MEAM (force field) run on aluminum nitride (F4̄3m), (111)-plane biaxial strain: -1% (remark: without LO-TO splitting) finished: highest-frequency Γ mode without LO–TO splitting = 823 cm^-1 [lab value: AlN (F-43m): highest zone-centre phonon 646 cm⁻¹ (film, infrared spectroscopic ellipsometry)]
PBEsol run on SnSi₂O₆ (C2), (001) biaxial strain, ε∥ = +1.6%, ε⊥ = 0 (remark: doubtful) finished: harmonic mean of the directional hole effective masses = 3.106 m_e